First-principles data

[r2SCAN+U] Mn₅Li₄O₁₁ [P1̄]: largest local moment = 3.28 μB, magnetization = 0.06 T, lowest energy among non-FM spin configurations, referenced to FM = -14 meV per magnetic atom
[r2SCAN+rVV10] GaAgCs₂F₆ [Fm3̄m]: D_calc = 5.57 g/cc, E_hull (compound itself excluded from the hull) = -50 meV per atom, cohesive energy (E_coh) = 4.06 eV/atom
[r2SCAN+rVV10] NbTa₃B₄S₂ [P3m1]: average volume per atom = 13.0 Å3/atom
[DFT (PBE)] Zn₄Na₁₃As₃ [R3m]: average volume per atom = 24.6 Å3/atom
[DFT (PBEsol)] BeBaSi [P6₃/mmc], compare: mixture: electronic band gap from the PBE functional revised for solids (PBEsol) = 0.00 eV
[DFT (r2SCAN)] WC-type VN [P-6m2]: modulus of elasticity in shear = 278.9 GPa, elastic modulus = 664 GPa [expt.: VN (NaCl type, Fm-3m): shear modulus = 142 GPa; VN (cubic, Fm-3m): Young's modulus = 380 GPa (298 K)]
[DFT (r2SCAN)] Cu₃Ni₃Mn₄Si₂ [P6̄m2]: largest local moment = 3.92 μB, magnetization = 0.00 T, absolute spin polarisation at the Fermi level = 0.0 %, lowest energy among non-FM spin configurations, referenced to FM = -62 meV per magnetic atom
[r2SCAN+rVV10] KInS2 [R-3m]: average volume per atom = 23.6 Å3/atom [expt.: KInS2 (C2/c): volume = 27.91 Å³/atom (diffraction)]
[DFT (r2SCAN)] V₄AsCl₅ [C2/m]: magnetic moment per atom = 0.00 μB/atom
[DFT (r2SCAN)] Lu2Mg2Co15 [P-3m1]: largest local moment = 2.06 μB, magnetization = 1.14 T, absolute spin polarisation at the Fermi level = 56 %, lowest energy among non-FM spin configurations, referenced to FM = 61 meV per magnetic atom
[DFT (r2SCAN)] Hf₂Mn₃N₄ [Cm]: ΔE_f = -1.14 eV/atom
[DFT (PBE)] Ni₃Sc₂Si₄ [Cmce]: D_calc = 5.09 g/cc, E_hull (compound itself excluded from the hull) = 7 meV per atom, cohesive energy (E_coh) = 5.29 eV/atom, density of states at the Fermi energy = 0.52 per eV per atom
[r2SCAN+rVV10] NbF4 [C2/m], no spin: ΔE_f = -3.09 eV/atom
[r2SCAN+U] BaFeF4 [Cmc21]: computed bandgap energy = 3.35 eV
[DFT (PBE)] ErIrPtSi2 [P4/nmm]: average volume per atom = 16.9 Å3/atom
[hybrid DFT (HSE06)] WBiLuO₆ [P2₁]: ΔE_f = -2.30 eV/atom
[DFT (r2SCAN)] pyrite-type ZnSe₂: magnetic moment per atom = 0.00 μB/atom
[DFT (r2SCAN)] MnAl2Te4 [Amm2]: D_calc = 4.58 g/cc, cohesive energy (E_coh) = 3.32 eV/atom
[DFT (r2SCAN)] α-ThSi2-type LaSi₂ [I4₁/amd], no spin: average volume per atom = 21.9 Å3/atom
[DFT (r2SCAN)] LiIn2 [F-43m]: average volume per atom = 25.0 Å3/atom
[r2SCAN+rVV10] Ti₅Cu₁₃Se₁₆ [I4̄]: ΔE_f = -0.66 eV/atom
[r2SCAN+D4] GeH₂Br₂ [P2₁]: computed bandgap energy = 3.90 eV
[DFT (r2SCAN)] Li2TaNbO4 [P-6m2]: magnetic moment per atom = 0.00 μB/atom
[DFT (r2SCAN)] PtIrMo [Pnma]: average volume per atom = 14.8 Å3/atom
[r2SCAN+rVV10] P₅N₅Br₁₀ [P1]: magnetic moment per atom = 0.00 μB/atom
[a learned potential, harmonic, on a structure that the potential relaxed and DFT didn't] CsGeCl₃ [Pm]: lowest zone-center optical phonon frequency (MLIP, imaginary shown as negative) = -14 cm⁻¹, ML-potential frequency of the top Gamma-point phonon excluding the LO shift = 335 cm⁻¹, lowest vibrational wavenumber among modes that double the unit cell (machine-learned force field, negative when imaginary) = 10 cm⁻¹, MLIP minimum phonon frequency ω_min (negative if imaginary, otherwise 0) = -14 cm⁻¹, highest phonon frequency from a machine-learned interatomic potential = 347 cm⁻¹ [expt.: CsGeCl3 (R3m): highest zone-centre phonon = 237 cm⁻¹ (powder, unpolarised Raman)]
[DFT (r2SCAN)] Li₅O₄B [P1]: ΔE_f = -2.20 eV/atom
[DFT (r2SCAN)] In2GaAlO6 [P-6m2]: D_calc = 6.27 g/cc, E_hull (compound itself excluded from the hull) = 19 meV per atom, cohesive energy (E_coh) = 5.08 eV/atom
[r2SCAN+rVV10] PdLi₂Cl₄ [C2/m]: average volume per atom = 19.5 Å3/atom
[DFT (r2SCAN)] PtIr₃FeMn₅ [I4₁md]: D_calc = 13.39 g/cc, E_hull (compound itself excluded from the hull) = 66 meV per atom, cohesive energy (E_coh) = 5.18 eV/atom, density of states at the Fermi energy = 0.50 per eV per atom
[DFT (r2SCAN)] MgS [Pm3̄n]: average volume per atom = 27.9 Å3/atom [expt.: MgS (Fm-3m): volume = 17.61 Å³/atom (diffraction)]
[DFT (PBE)] VPbTlS₄ [I222]: computed direct band gap = 1.99 eV